First-principles data

With GAM, we obtain for AlMg₂Si₂ [Immm] (remark: doubtful: it relaxed to a cell whose proportions differ from the given one's by over 8%) a formation energy of 0.27 eV/atom. Calculations on A15 Nb₃Si [Pm-3n] ([001] axis strained uniaxially by +1.6%) with DFT (PBEsol) yield a density of states within about 0.2 eV of the Fermi level of 1.292 states/eV per atom and a uniaxial stress, positive in tension of 3.731 GPa. With HSEsol, we obtain for C₄H₂₀B₄Cl₂N₂O₆ [P-1] (under 2 GPa) a theoretical band gap of 5.21 eV. Calculations on C₆H₈N₂O₂ [P2₁/c] (-1.2% equibiaxial strain in (001)) with r²SCAN+D3(BJ) yield a lattice constant a of 3.912 Å, a lattice constant b of 8.783 Å, a lattice constant c of 8.948 Å, a density of 1.548 g/cm³, a mean distance to the nearest neighbour of 1.162 Å and a shortest distance from N to its first shell of neighbours of 1.286 Å. As measured, C6H8N2O2 (P21/c) has a = 3.997, b = 8.918, c = 8.925 Å (single crystal, 173 K, single-crystal X-ray diffraction, on the paper's own axes). Calculations on Ga₃In₂P₅ [Cm] ([010] axis strained uniaxially by +2.4%) with DFT (PBEsol) yield a volume of 22.3 Å³/atom. Calculations on Cl₂CsHgNO₃ [P6₃/mmc] (+0.5% equibiaxial strain in (10-10)) with DFT (r2SCAN) yield an energy relative to the unstrained cell of -0.037 meV/atom and a mean in-plane stress, positive in tension of 0.120 GPa. With DFT (r2SCAN), we obtain for GeHfO₃ [Pm-3m] a volume of 13.6 Å³/atom. Calculations on Hf2Co [I4/mcm] with TPSS yield a density of states within about 0.2 eV of the Fermi level of 1.013 states/eV per atom.